* In3PSb2 (P3m1): DFT (PBE) volume 33.0 Å³/atom
* TiSiN$_2$O (P2$_1$): SevenNet-l3i5 (machine-learned potential) volume 14.4 Å³/atom
* GeBi2Te4 (I-4m2): PET-OMAD-S (machine-learned potential) volume 32.3 Å³/atom; vs expt.: GeBi2Te4 (R-3m): volume 29.61 Å³/atom (diffraction)
* TiWO$_5$ (Pmn2$_1$): PET-OMat-S (machine-learned potential) volume 13.6 Å³/atom